DFT results

According to r2SCAN+U, Fe7O12Zn (P-1) has a theoretical energy band gap of 0.19 eV.

At the r2SCAN+rVV10 level, BaCuO3RaScTe (P4mm) shows a volume of 22.6 Å^3/atom.

At the DFT (r2SCAN) level, LiO4Ti3 (C2/m) (remark: the magnetic order is undecided) shows a magnetic moment per atom of 0.00 μB/atom.

According to DFT (r2SCAN), the SSeTi(110) surface (Imma) (slab: large) has a COOH adsorption energy (r2SCAN) of -1.06 eV, a HCOO adsorption energy (r2SCAN) of -1.43 eV and a COOH adsorption energy minus HCOO adsorption energy with the r2SCAN meta-GGA functional of 0.37 eV.

According to DFT (r2SCAN), AuPd8Zn2 (C2/m) has a magnetic moment per atom of 0.00 μB/atom.

At the DFT (r2SCAN) level, Cu24Ge7Pb (Imm2) shows a bulk elastic modulus of 137 GPa.

According to DFT (r2SCAN), LaPPt (P-6m2) has a shear modulus μ of 48 GPa and a Young's modulus (Y) of 127 GPa.

At the r2SCAN+rVV10 level, KTe2Y (R-3m) shows a volume of 35.0 Å^3/atom.

According to DFT (r2SCAN), Mg2TaN3 (Fddd) has a volume of 10.4 Å^3/atom.

At the DFT (r2SCAN) level, AuInO2 (P63/mmc) shows a shear modulus μ of 36 GPa and a Young's modulus (Y) of 100 GPa.

According to DFT (r2SCAN), Li2N3ScSi (C2/m) has a volume of 10.1 Å^3/atom.

At the r2SCAN+rVV10 level, CS6SiTl4 (P-1) shows a theoretical lowest direct bandgap of 1.90 eV.

According to r2SCAN+rVV10, the CaFe2O4-type Al2MgO4(001) surface has an electron affinity χ from a semilocal functional of 1.40 eV and a semilocal ionization energy of 7.70 eV.

At the DFT (r2SCAN) level, the (103) surface of Li2Zn2GaAlAs4 (I-42m) shows a surface energy of 0.76 J m-2.

According to DFT (r2SCAN), SSiTi (Pnma) has a crystal density of 3.96 g/cm3, an E_hull (compound itself excluded from the hull) of 280 meV/atom, a cohesive energy (E_coh) of 4.92 eV atom⁻¹ and a DOS at the Fermi level of 0.25 per eV per atom.

At the hybrid DFT (HSE06) level, Ag4O12Pt3Zn4 (R3m) shows a magnetic moment per atom of 0.00 μB/atom.

At the DFT (r2SCAN) level, the Mn2Ni3Si(20-21) surface (P6_3/mmc) shows a surface energy of 2.24 J m-2.

According to DFT (r2SCAN), CuCo2O3 (Immm) has a crystal density of 6.72 g/cm3, an E_hull (compound itself excluded from the hull) of 277 meV/atom, a cohesive energy (E_coh) of 4.53 eV atom⁻¹ and a DOS at the Fermi level of 0.64 per eV per atom.

At the DFT (r2SCAN) level, Pt5ScTe2 (I4/mmm) shows a volume of 20.6 Å^3/atom.

At the r2SCAN+rVV10 level, SnTe5Tl2 (I4/mcm) shows a volume of 33.4 Å^3/atom.

At the DFT (LDA) level, the ReV2(211) surface (I4/mmm) shows a work function φ of 4.36 eV.

At the hybrid DFT (HSE06) level, AuO12P3Ti2 (R-3c) shows a ΔE_f of -2.41 eV atom⁻¹.

At the DFT (r2SCAN) level, Al3FeZr2 (R-3m) shows a volume of 17.0 Å^3/atom.

At the DFT (r2SCAN) level, the (10-11) surface of alpha-MnAs (P63/mmc) shows a surface energy of 0.94 J m-2.

According to DD-RSH-CAM with spin-orbit coupling, NbO6Rb3Sr2 (C2/m) has an offset of the lowest direct gap above the band gap calculated with DD-RSH-CAM of 0.05 eV.

At the DFT (r2SCAN) level, Sn(PO4)(OH)·H2O (P-1) shows a shear modulus μ of 28 GPa and a Young's modulus (Y) of 72 GPa.

According to DFT (r2SCAN), AlMgRu16Zn2 (C2/m) (nonmagnetic calculation) has a crystal density of 10.85 g/cm3, a cohesive energy (E_coh) of 5.47 eV atom⁻¹ and a DOS at the Fermi level of 0.622 per eV per atom.

According to hybrid DFT (HSE06), As2BaTh (R-3m) has a theoretical energy band gap of 0.65 eV.

At the r2SCAN+rVV10 level, Nb2O2F3 (C2/c) shows a ΔE_f of -3.06 eV atom⁻¹.

At the DFT (r2SCAN) level, lonsdaleite Si shows a theoretical energy band gap of 0.62 eV. Experiment gives it a band gap of 1.2 eV (4-layer polytype, optical transmission).

At the hybrid DFT (HSE06) level, As2CaIr2 (P3_221) shows a theoretical energy band gap of 0.67 eV.

According to DFT (r2SCAN), Cs4Cu2Ga2Li4S3Se5 (C2) has a volume of 25.1 Å^3/atom.